Calculated properties

At the vdW-DF-cx level, rock-salt ZnO [Fm$\bar{3}$m, #225] shows a compression modulus of 183 GPa. In the lab, it shows a bulk modulus of 202.5 GPa (powder, 300 K, high-pressure X-ray diffraction).
According to DFT-PBE, cubic HfN [Fm$\bar{3}$m, #225] (keeping the InN lattice) has an avg. NN distance r$_{NN}$ of 2.350 Å and a Hf-site bond length averaged over the 6 nearest neighbours of 2.350 Å.